Simulation summary

ZnGeN2 (space group R3m) / PET-MAD-S 1.6 (machine-learned potential) / volume: 11.5 Å³/atom [experiment: ZnGeN2 (Pna21): volume = 11.40 Å³/atom (diffraction)]
CdZnSeTe (space group R3m), -3.6% biaxial strain in the (10-10) plane / DFT-PBE / volume: 28.2 Å³/atom
orthorhombic GeSc2Se2Te2 (space group Imm2), at 2 GPa / DFT-r2SCAN / calculated smallest direct gap: 0.754 eV
rhombohedral Cs2Rb2PCl (space group R-3m) / DFT-PBE / volume: 48.5 Å³/atom
orthorhombic NbPO5 (space group Pnma), +2% uniaxial strain parallel to [100] / DFT-PBEsol / volume: 14.7 Å³/atom [experiment: unstrained NbPO5 (Pnma): volume = 14.25 Å³/atom (diffraction)]
orthorhombic Hg2Cd2S3Se (space group Pmm2) / MS2 / hole mass (harmonic mean over directions): 0.135 m_e
trigonal HgSiN2 (space group P3m1) / DFT-r2SCAN / formation energy: 0.16 eV/atom
monoclinic Pt7VSi5Ge3 (space group Pm) / DFT-PBEsol / density: 12.09 g/cm³ / mean distance to the nearest neighbour: 2.449 Å / lattice constant a: 6.080 Å / lattice constant b: 3.583 Å / lattice constant c: 11.19 Å / β of the conventional cell: 90.34 °
trigonal CrNb4TaN6 (space group P3m1), +1.6% uniaxial strain parallel to [11-20] / DFT (LDA) / density of states within about 0.4 eV of the Fermi level: 0.314 states/eV per atom
La3Sn (space group Pm-3m) / PET-MAD-S 1.6 (machine-learned potential) / longitudinal speed of sound in a polycrystal: 2.940 km/s / transverse speed of sound in a polycrystal: 1.283 km/s / elastic Debye temperature: 135.4 K
MoWS2Se2, 2D sheet, in-plane strain: +0.8%, biaxial / PBE+rVV10L (remark: doubtful) / electron affinity: 3.86 eV
WMo3N2 (space group P-4m2), P-4m2 order with 33% unlike pairs / DFT (LDA) / calculated band gap: 0.00 eV
tetragonal SiO2 (space group I-4), (110) in-plane biaxial strain of -1.5% / Tersoff (force field) / volume: 16.5 Å³/atom [experiment: unstrained SiO2 (P3221): volume = 12.57 Å³/atom (diffraction)]
D022 ZrAl3 (space group I4/mmm) / PET-MAD-S 1.6 (machine-learned potential) / volume: 17.4 Å³/atom
tetragonal HfAl2BaO6 (space group P4/mmm) / DFT-PBEsol / density: 7.497 g/cm³ / mean distance to the nearest neighbour: 1.989 Å / lattice constant a: 3.727 Å / lattice constant c: 7.427 Å / mean distance from the Ba site to its 12 nearest neighbours: 2.774 Å
tetragonal SbO2 (space group P42/mnm) / WC (remark: doubtful: it includes the strain energy of another functional's geometry) / energy relative to the C2/c structure: 190.7 meV/atom